DFT results

## α-arsenic(III) telluride in C2/m
revPBE results
remark: it relaxed far from the starting structure
calculated least direct gap: 0.63 eV
measured: band gap = 0.46 eV (alpha, monoclinic)

## potassium lead chloride (KPb2Cl5) in P21/c
r²SCAN, corrected for spin-orbit coupling results
remark: it relaxed far from the starting structure
calculated least direct gap: 3.53 eV
measured: band gap = 4.79 eV (monoclinic)